Simulation summary

Ba3Bi2P4O16 (space group #15)
functional: HSE06
theoretical band gap: 5.60 eV

PbSi29N40 (space group #6)
functional: HSE06
theoretical band gap: 4.18 eV

MgSbF5 (space group #15)
functional: r2SCAN+rVV10
theoretical band gap: 4.90 eV

Ga2MgSiN4 (space group #31)
functional: HSE06
theoretical band gap: 4.46 eV

Li5TiP3 (space group C2/c)
functional: HSE06
theoretical band gap: 1.27 eV

Sn4Ac2Sr3 (space group #14)
functional: r2SCAN+rVV10
theoretical band gap: 0.37 eV

Mg2CdTe3 (space group P3m1)
functional: G0W0 with spin-orbit coupling
theoretical band gap: 2.61 eV

LiTl3O2 (space group C2/m)
functional: r²SCAN
theoretical band gap: 1.30 eV

ScGeSe (space group #129)
functional: r2SCAN+rVV10
theoretical band gap: 0.00 eV

ordered Mg0.25Zn0.75S (space group #215)
functional: HSE06
theoretical band gap: 3.62 eV
expt.: Mg0.25Zn0.75S (alloy, P63mc): band gap = 3.95 eV (film, 300 K, optical transmission)

beta-Ga2O3
functional: HSE06
theoretical band gap: 4.24 eV
expt.: band gap = 4.7 eV (beta (monoclinic), XPS O 1s energy loss)

Zn2GeSe4 (space group I-42m)
functional: DD-RSH-CAM with spin-orbit coupling
theoretical band gap: 2.89 eV

SbSi31O64 (space group #5)
functional: r²SCAN
theoretical band gap: 1.40 eV

rock salt BaS (space group #225)
functional: HSE06
theoretical band gap: 3.12 eV
expt.: band gap = 4.0 eV

Ba3SiO (space group Pnma)
functional: HSE06
theoretical band gap: 0.67 eV
expt.: band gap = 0.62 eV (orthorhombic inverse perovskite, ceramic, 300 K, diffuse reflectance)

Tc2Nb3 (space group #139)
functional: r²SCAN
theoretical band gap: 0.00 eV

Mg3TeO6 (space group #148)
functional: HSE06
theoretical band gap: 5.10 eV

chalcopyrite BeSiAs2 (space group I-42d)
functional: HSE06
theoretical band gap: 1.65 eV

As4Te3S3 (space group Cm)
functional: HSE06
theoretical band gap: 0.95 eV

Nd3GdAl4O12 (space group Pm)
functional: HSE06
remark: 4f levels left out
theoretical band gap: 5.59 eV

IrNiO4 (space group #65)
functional: r²SCAN
theoretical band gap: 0.00 eV

YInAs2O8 (space group #119)
functional: DD-RSH-CAM with spin-orbit coupling
theoretical band gap: 6.09 eV

PbRbBr3 (space group #62)
functional: DD-r2SCANH with spin-orbit coupling
theoretical band gap: 4.09 eV

In32Sc15BiO72 (space group #143)
functional: HSE06
theoretical band gap: 2.69 eV

Zn2CaF6 (space group #162)
functional: HSE06
theoretical band gap: 7.25 eV

Sn4(CO3)Cl6·H2O (space group #11)
functional: HSE06
theoretical band gap: 3.82 eV

AgPbBr3 (space group R3c)
functional: HSE06
theoretical band gap: 3.39 eV

ordered Mg0.4Cd0.2Zn0.4Se (space group #44)
functional: r²SCAN
theoretical band gap: 1.96 eV

usovite (Al2MgCaBa2F14)
functional: HSE06
theoretical band gap: 9.87 eV

cuprite Cu2O
functional: HSE06
theoretical band gap: 2.03 eV
expt.: band gap = 2.17 eV (0 K, direct)

Mg8Ga15AlSi8As32 (space group I-4)
functional: r2SCANh
theoretical band gap: 1.71 eV

TiErO3Br (space group #12)
functional: HSE06
remark: 4f levels left out
theoretical band gap: 4.23 eV